wurtzite InN [P63mc], +2% biaxial strain in the (0001) plane by GFN1-xTB (tight binding) → volume per atom 17.8 A^3/atom [observed: unstrained InN (P63mc): volume 15.39 Å³/atom (diffraction)]
ZrTiSi₂ [P2₁/m, monoclinic], +1% (100) biaxial strain by DFT (PBE) → maximum first-shell Ti–neighbour separation r_max 2.867 Å, out-of-plane strain ε⊥ for the (100) orientation -0.521 %
stishovite (silicon dioxide) [P4₂/mnm, tetragonal] by DFT (PBEsol) → volume per atom 7.9 A^3/atom [observed: volume 7.76 Å³/atom (diffraction)]
B2 TiRu by DFT (PBEsol) (remark: without LO-TO splitting) → ω_max(Γ) 231 cm-1
SnGe₁₁ [P3m1, trigonal] by PET-MAD-S 1.6 (machine-learned potential) → formation energy from the elements 0.04 eV per atom
HfNbO4 [P-4m2], +1.5% uniaxial strain along [100], other dimensions held by BLYP → average DOS within approximately ±0.2 eV of the Fermi level 0.683 states/eV per atom, elastic strain energy 2.853 meV atom⁻¹, uniaxial normal stress (compression negative) 5.095 GPa
ZrNb₄VN₆ [P3m1, trigonal], P = 12 GPa by DFT (PBE) → average DOS within approximately ±0.4 eV of the Fermi level 0.507 states/eV per atom
Pb₂ZrGeO₆ [Amm2, orthorhombic] by DFT (PBEsol) → formation energy from the elements -1.99 eV per atom